Calculated properties

[PBE0@PBE] scheelite-type HfGeO4, at 20 GPa: theoretical smallest direct gap = 7.592 eV
[PET-OMat-S+D3(BJ) (machine-learned potential)] sphalerite-type CdTe, +2.4% uniaxial strain along [110]: volume = 34.9 Å³ per atom [experimental value: unstrained CdTe (F-43m): volume = 34.01 Å³/atom (diffraction)]
[PET-OMAD-S (machine-learned potential)] ZrHfSiGe in Pmm2: formation energy = -0.59 eV per atom
[PBEsol] L11 NiCu in R-3m: mean Fermi velocity = 3.392 10⁵ m/s
[PBE] GeHf2O6 in C2, +3.6% biaxial strain in the (100) plane, other dimensions held: mean distance to the nearest neighbour = 1.849 Å, shortest distance from O to its first shell of neighbours = 1.764 Å, longest distance from O to its first shell of neighbours = 1.966 Å
[PBE+D3] AlB2N2P in Cm, -1% biaxial strain in the (001) plane (remark: doubtful: the gap is so narrow that the bands may be crossed or inverted): theoretical band gap = 0.03 eV
[r2SCAN] WGeSiO6 in P2: theoretical band gap = 3.04 eV
[PBE] Ru3Rh in P-6m2, -0.5% biaxial strain in the (0001) plane: density of states within about 0.2 eV of the Fermi level = 0.895 states/eV per atom, mean Fermi velocity = 5.233 10⁵ m/s, energy relative to the unstrained cell = 1.189 meV/atom, mean in-plane stress, positive in tension = -3.076 GPa
[r2SCAN] MnFe2CoNi8 in P4mm (remark: doubtful: it includes the strain energy of another functional's geometry): formation energy = -0.15 eV per atom
[PBEsol] In3Al2GaP3As3 in Cm, -3% uniaxial strain along [001]: hole mass (harmonic mean over directions) = 0.208 m_e, energy relative to the unstrained cell = 6.574 meV/atom, uniaxial stress, positive in tension = -2.837 GPa
[PBEsol] ordered In0.625Al0.375N in C2/m, +0.5% biaxial strain in the (010) plane: theoretical smallest direct gap = 1.210 eV
[r2SCAN] HfWMo2N4 in P3m1, at 7.5 GPa: change in volume = -2.093 %
[PBEsol] Ta2Si in I4/mcm, -1% biaxial strain in the (100) plane: density of states at the Fermi level = 0.515 states/eV per atom
[PBEsol] Cd4ZnSeS4 in Cm, -1.2% uniaxial strain along [010]: longest distance from Se to its first shell of neighbours = 2.613 Å, mean transverse strain = 0.409 %
[r2SCAN] HfZr2Nb2N5 in R3m, +1.6% biaxial strain in the (0001) plane, other dimensions held: theoretical band gap = 0.00 eV
[HSE06] MnS in Fm-3m: largest spin moment on one atom = 4.185 μB [experimental value: MnS (α, Fm-3m): ordered moment = 5 μB (for Mn, 4.2 K)]
[r2SCAN] Li2PdO2 in C2 (remark: doubtful: it includes the strain energy of another functional's geometry): energy relative to the Immm order = 113.4 meV/atom
[PET-OMat-S+D3(BJ) (machine-learned potential)] Ca3MnO4 in C2/m, -0.5% biaxial strain in the (010) plane: volume = 13.0 Å³ per atom
[PBEsol] InGa3P4 in R3m, +0.8% biaxial strain in the (11-20) plane: hole mass (harmonic mean over directions) = 0.217 m_e, energy relative to the unstrained cell = 1.313 meV/atom, mean in-plane stress, positive in tension = 1.329 GPa
[PET-MAD-S 1.6+D3(BJ) (machine-learned potential)] Hf3S4Se2 in P-3m1, P-3m1 order with 33% unlike pairs: elastic constant C44 = 8.32 GPa
[r2SCAN] SnSiO4 in P-421m, on the lattice of SnGeO4: hole mass (harmonic mean over directions) = 1.674 m_e, shear modulus (Hill average) = 99.08 GPa, Young's modulus (Hill average) = 243.7 GPa, elastic constant C11 = 217.2 GPa, elastic constant C12 = 62.71 GPa
[PBEsol] crednerite CuMnO2, -0.75% uniaxial strain along [010]: volume = 11.2 Å³ per atom [experimental value: unstrained CuMnO2 (C2/m): volume = 11.38 Å³/atom (diffraction)]
[LDA] orthorhombic GeS in Pnma, +3.6% biaxial strain in the (100) plane, other dimensions held: hole mass (harmonic mean over directions) = 0.439 m_e, energy relative to the unstrained cell = 17.13 meV/atom, mean in-plane stress, positive in tension = 3.919 GPa [experimental value: unstrained GeS (orthorhombic layered, Pnma): hole mass = 1.59 m_e (along b, 77 K, ARPES)]
[LDA] WMo2 in Fmmm, +2% biaxial strain in the (100) plane: density of states within about 0.2 eV of the Fermi level = 0.564 states/eV per atom, mean Fermi velocity = 7.606 10⁵ m/s, energy relative to the unstrained cell = 20.88 meV/atom, mean in-plane stress, positive in tension = 11.01 GPa